Calculated properties

At the WC level, HfMoN2 (P-6m2) (remark: without LO-TO splitting) shows a highest-frequency Γ mode without LO–TO splitting of 614 cm^-1.
At the GGA-PBEsol level, Pb3SnO (Pm-3m) (remark: without LO-TO splitting) shows a highest-frequency Γ mode without LO–TO splitting of 93 cm^-1.
At the PET-MAD-S 1.6 (machine-learned potential) level, Pb2SnS2Se (Imm2) (remark: without LO-TO splitting) shows a highest-frequency Γ mode without LO–TO splitting of 201 cm^-1.
According to PBE+D3, layered hexagonal AlN (P63/mmc) (remark: without LO-TO splitting) has a highest-frequency Γ mode without LO–TO splitting of 692 cm^-1. Measurements on AlN (F-43m) find a highest zone-centre phonon of 646 cm⁻¹ (film, infrared spectroscopic ellipsometry).
At the GGA-PBE level, elpasolite CLLC (1 GPa) (remark: without LO-TO splitting) shows a highest-frequency Γ mode without LO–TO splitting of 274 cm^-1.
According to PET-OMat-S (machine-learned potential), Sc7AlN8 (C2/m) (remark: without LO-TO splitting) has a highest-frequency Γ mode without LO–TO splitting of 669 cm^-1.
According to PET-MAD-S 1.6 (machine-learned potential), BePbCTe (I212121) (remark: without LO-TO splitting) has a highest-frequency Γ mode without LO–TO splitting of 1053 cm^-1.
According to SevenNet-l3i5 (machine-learned potential), Pb5S2Se2Te (I-4m2) (remark: without LO-TO splitting) has a highest-frequency Γ mode without LO–TO splitting of 179 cm^-1.
At the r²SCAN level, zinc-blende aluminum antimonide ((001)-plane biaxial strain: +3%) (remark: without LO-TO splitting) shows a highest-frequency Γ mode without LO–TO splitting of 305 cm^-1. As measured, unstrained AlSb (F-43m) has a highest zone-centre phonon of 319 cm⁻¹ (infrared reststrahlen reflectivity).
At the GGA-PBE level, MgSnN2 (R3m) (at 10 GPa) (remark: without LO-TO splitting) shows a highest-frequency Γ mode without LO–TO splitting of 686 cm^-1.
At the PBE+D3(BJ) level, 4H-tin disulfide (P6_3mc) ((0001)-plane biaxial strain: -0.8%) (remark: without LO-TO splitting) shows a highest-frequency Γ mode without LO–TO splitting of 356 cm^-1. When unstrained SnS2 (P-3m1) is measured, the highest zone-centre phonon is 339 cm⁻¹ (single crystal, room-temperature far-infrared reflectivity).
At the PET-OMAD-S (machine-learned potential) level, CdSbInS4 (I-4) (remark: without LO-TO splitting) shows a highest-frequency Γ mode without LO–TO splitting of 298 cm^-1.